First-principles data

Compound  Symmetry  System  Theory  Remark  Result  measured
barium telluride (BaTe)  P6₃/mmc  -  PET-OMat-S (machine-learned potential)  -  volume per atom 44 Å^3/atom  BaTe (Fm-3m): volume 42.62 Å³/atom (diffraction)
Ca₂Ni₂Zn  Immm  (100) biaxial strain, ε = +1.6%  r2SCAN  without LO-TO splitting  highest phonon wavenumber at q = 0 (without LO–TO splitting) 218 1/cm  -
As₂Ga₅N₂P  Cm  -  HISS+SOC  -  calculated band gap 1.3 eV  -
Br₆CaTh  C2/m  -  rVV10  -  volume per atom 35 Å^3/atom  -
AgCu₂PS₄  Pmn2₁  -  r2SCANh  -  calculated minimum direct band gap 2.415 eV  -
TaSe2  R-3m  -  r2SCAN+D3(BJ)  -  volume per atom 23 Å^3/atom  TaSe2 (P63/mmc): volume 21.75 Å³/atom (diffraction)
B2 RuAl  Pm-3m  -3.6% uniaxial strain along [001]  PBEsol  -  intrinsic resistivity at 300 K 6 μΩ-cm  unstrained RuAl (Pm-3m): resistivity 14.3 μΩ cm (polycrystal, 300 K, van der Pauw)
HfMnIrRh  F-43m  -  HSE06  without LO-TO splitting  highest phonon wavenumber at q = 0 (without LO–TO splitting) 219 1/cm  -
Au₃Te₄V  P-43m  in the Ag₃VTe₄ lattice  PET-MAD-S 1.6 (machine-learned potential)  without LO-TO splitting  highest phonon wavenumber at q = 0 (without LO–TO splitting) 246 1/cm  -
Ir₃Si  I4/mcm  -  PBEsol  -  K0 335 GPa  -
CdKP  P6₃/mmc  -  vdW-DF3-opt1  -  second-order elastic constant C33 32.51 GPa; second-order elastic constant C44 16.86 GPa; Poisson's ratio νH in the Hill approximation 0.227; longitudinal sound velocity vl (polycrystalline) 4.139 km/s; transverse wave speed cT in a polycrystalline solid 2.461 km/s; Debye temperature (elastic) 271.0 K  -
ordered Cd₀.₇₅Hg₀.₂₅Pt  I4/mmm  in the Cd₃Pt₄Zn lattice  PBEsol  without LO-TO splitting  highest phonon wavenumber at q = 0 (without LO–TO splitting) 196 1/cm  -
CuSnSrZn₂  Imm2  -  PET-MAD-S 1.6 (machine-learned potential)  -  lowest q = 0 optical phonon frequency ν_opt (minus sign if imaginary) 79.49 1/cm  -
Hg₃MgSe₃Te  Cm  -  PET-OMat-S (machine-learned potential)  -  Voigt–Reuss–Hill shear modulus 13.92 GPa; Young's modulus (Voigt–Reuss–Hill average) 37.32 GPa; Poisson's ratio νH in the Hill approximation 0.340; longitudinal sound velocity vl (polycrystalline) 2.959 km/s; transverse wave speed cT in a polycrystalline solid 1.456 km/s; Debye temperature (elastic) 154.4 K  -
GeInSb₂  R-3m  -  AM05  -  lowest q = 0 optical phonon frequency ν_opt (minus sign if imaginary) 91.01 1/cm  -
Ag₃NaSe₄Zr  P-43m  -  PBEsol  -  directional harmonic mean hole mass ⟨1/mh*⟩⁻¹ 0.604 m0; Voigt–Reuss–Hill shear modulus 10.26 GPa; Young's modulus (Voigt–Reuss–Hill average) 28.12 GPa; second-order elastic constant C11 60.22 GPa; second-order elastic constant C12 24.03 GPa  -
silver metaphosphate (AgPO₃)  C2/m  -  r2SCAN  -  average nearest-neighbor distance at the 6-coordinate P site 1.712 Å  -
Au₄CuIn  C2/m  -  PBEsol  -  heat of formation -0.1 eV per atom  -
FeInRh₂  R-3m  (0001) biaxial strain, ε = +2%  PBEsol  not the ground state  volume per atom 15 Å^3/atom  -
Cu₂HfMgTe₄  I-42m  (001) biaxial strain, ε = -1%  PBEsol  without LO-TO splitting  highest phonon wavenumber at q = 0 (without LO–TO splitting) 249 1/cm  -
Cs2Zn2SnTe4  C2/m  -  MS0  -  volume per atom 36 Å^3/atom  -
pyrite-type zinc peroxide  -  (001) biaxial strain, ε = -3%  r2SCAN  -  mass per unit volume 5.770 g cm⁻³; average nearest-neighbour interatomic distance 1.662 Å; shortest Zn nearest-neighbour distance 2.037 Å; d_max from Zn to its first coordination shell 2.146 Å; εzz (z normal to the (001) plane) 2.988 %  unstrained ZnO2 (Pa-3): density 5.5 g/cm³
Bi₂BrO₄Tm  P4/mmm  +1.5% biaxial strain in (001), no Poisson relaxation  PBEsol+U  -  net spin moment 0.2 μ_B/atom  -
Cl₆HgNa₂Pb  R3  uniaxially strained by -1.5% along [1-100]  LDA  -  energy difference ΔE with respect to the unstrained lattice 0.277 meV per atom; axial stress under uniaxial loading (tensile positive) -0.237 GPa  -